{"compound": "AlGa2N3", "space_group": "No. 164", "experiment": "AlGa2N3 (alloy, P63mc): band gap = 4.09 eV (film, photoluminescence peak)", "method": "HSE06 hybrid DFT", "computed VBM–CBM gap [eV]": 2.83}